According to r²SCAN, a neutral Ga-on-Al antisite (Ga_Al) in GaAl2Li3O6 in C2/m, monoclinic (periodic cell with 48 atoms) has a mean radial shift ⟨Δr⟩ of the defect's first neighbours (negative if inward) of 0.058 Å and a largest displacement of a host atom of 0.059 Å. At the LDA level, a sheet of MoTe2 in P21/m (1 layer) (remark: doubtful: it includes the strain energy of another functional's geometry) shows a formation energy per atom of -0.22 eV atom⁻¹. At the PBEsol level, Lu2O3 in P-3m1, trigonal shows a computed minimum direct band gap of 4.242 eV. Experimentally, Lu2O3 (Ia-3) has a band gap of 5.5 eV (optical edge). According to PBEsol, a (001)-oriented Co surface in Fd-3m, cubic (6.0 Å thin film) has a mean density of states in a window of roughly ±0.2 eV centred on EF of 1.373 states/eV per atom, a near-EF spin polarization of -71.37 % and a maximum local spin moment of 1.863 μB. At the r²SCAN level, NiAsSe in P213 shows a mean density of states in a window of roughly ±0.4 eV centred on EF of 0.486 states/eV per atom. At the PET-OMat-S (machine-learned potential) level, a neutral Ge-site vacancy (V_Ge) (site 1 of 2) in YLaGeO5 in Pc, monoclinic (32-atom supercell, elemental reference states) shows a ΔEf of 8.67 eV. According to PBEsol, a (001)-oriented B-Ta2O5 surface in C2/c, monoclinic (5.4 Å thin film) has an IP of 7.50 eV. At the LDA level, a (100)-oriented FeNi surface in C2/m, monoclinic (8.2 Å thin film) shows a mean density of states in a window of roughly ±0.2 eV centred on EF of 1.099 states/eV per atom, a near-EF spin polarization of -70.07 % and a maximum local spin moment of 2.971 μB. According to PBE+D3(BJ), a (11-20)-oriented CdSnSbBi surface in R3m, rhombohedral (4.7 Å thin film) has an electron affinity of 3.90 eV. According to PBE, a (110)-oriented BiPdHf surface in I4mm, tetragonal (9.6 Å thin film) has a mean density of states in a window of roughly ±0.2 eV centred on EF of 0.682 states/eV per atom. At the MACE-MPA-0 (machine-learned potential) level, IrCo6 in C2/m shows a formation energy per atom of 0.04 eV atom⁻¹. At the r²SCAN level, a substitutional In impurity at the Ti site (In_Ti) in Ti2SrBaO6 in Amm2, orthorhombic (1 out of 6) shows an a-axis length of 7.989 Å, a b of 5.672 Å, a unit-cell parameter c of 5.674 Å, a mean dopant-site bond length (CN = 6) of 2.124 Å and a volume change per atom of 3.207 %. At the HSE06@PBE level, a sheet of Mo2S3Se in C2/m (2 layers) shows a computed minimum direct band gap of 2.001 eV. According to rVV10, MnSb2F12 in P-1, triclinic (remark: doubtful) has a directionally averaged hole effective mass (harmonic mean) of 4.612 m0. At the rev-vdW-DF2 level, a sheet of FeNi2Br6 in C2/m (2 layers) shows a nearest-neighbor distance averaged over all atoms of 2.545 Å, an out-of-plane distance between the outermost atoms of 9.135 Å and an average layer-to-layer distance of 6.149 Å. At the PET-OMAD-S (machine-learned potential) level, 15R-ZnS in R3m shows a formation energy per atom of -0.83 eV atom⁻¹. In experiments on ZnS (phase not stated), the formation enthalpy is -206 kJ/mol (298 K).